Formula & Space group & Case & Theory & Result & measured \\
\hline
IrNiGe₂ (iridium nickel germanide) & Pmn2₁ & +2% biaxial strain in the (001) plane & DFT (PBEsol) & a-axis length 3.654 angstrom; lattice constant b 5.438 angstrom; cell parameter along the c axis 5.897 angstrom; calculated density 11.23 g/cm³; avg. NN distance rNN 2.413 angstrom; shortest Ge–X distance (X in the first shell) 2.411 angstrom & - \\
InGa₅P₆ (indium gallium phosphide) & Cm & +1.5% biaxial strain in the (001) plane & DFT (PBE) & a-axis length 20.82 angstrom; lattice constant b 4.005 angstrom; cell parameter along the c axis 6.793 angstrom; calculated density 4.057 g/cm³; avg. NN distance rNN 2.407 angstrom; shortest P–X distance (X in the first shell) 2.364 angstrom & - \\
Sm3FeGaS7 & P63 & - & DFT (PBE) & a-axis length 9.797 angstrom; cell parameter along the c axis 6.183 angstrom & a = 9.747 Å (powder XRD) \\
Bi₂FeNiO₆ (bismuth iron nickel oxide) & R3 & +1.5% uniaxial strain along [0001] & DFT (PBEsol) & a-axis length 5.437 angstrom; cell parameter along the c axis 13.37 angstrom; calculated density 9.151 g/cm³; avg. NN distance rNN 2.005 angstrom; shortest Ni–X distance (X in the first shell) 1.980 angstrom; maximum distance from Ni to its first-shell neighbors 2.062 angstrom & - \\
BaAg₂Ga intermetallic & R3̄m & +1% biaxial strain in the (0001) plane & DFT (PBEsol) & a-axis length 4.613 angstrom; cell parameter along the c axis 16.94 angstrom; calculated density 6.745 g/cm³; avg. NN distance rNN 2.854 angstrom; shortest Ag–X distance (X in the first shell) 2.706 angstrom; maximum distance from Ag to its first-shell neighbors 2.829 angstrom & - \\
RuCo₃Si₈ (ruthenium cobalt silicide) & R3̄m & +1.2% biaxial strain in the (0001) plane & r2SCAN meta-GGA & a-axis length 3.800 angstrom; cell parameter along the c axis 38.14 angstrom; calculated density 5.248 g/cm³; avg. NN distance rNN 2.294 angstrom; shortest Co–X distance (X in the first shell) 2.234 angstrom; maximum distance from Co to its first-shell neighbors 2.333 angstrom & - \\
KBiHf₂O₆ (potassium bismuth hafnium oxide) & Amm2 & +4.5% biaxial strain in the (001) plane & DFT (PBE) & a-axis length 8.676 angstrom; lattice constant b 6.074 angstrom; cell parameter along the c axis 5.761 angstrom; calculated density 7.669 g/cm³; avg. NN distance rNN 2.165 angstrom; shortest K–X distance (X in the first shell) 2.858 angstrom & - \\
ordered W₀.₅Mo₀.₅Te₂ & Pm & - & PBE+D3(BJ) & a-axis length 6.295 angstrom; lattice constant b 3.476 angstrom; cell parameter along the c axis 13.31 angstrom; calculated density 9.014 g/cm³; avg. NN distance rNN 2.730 angstrom; β (conventional cell) 90.27 deg & - \\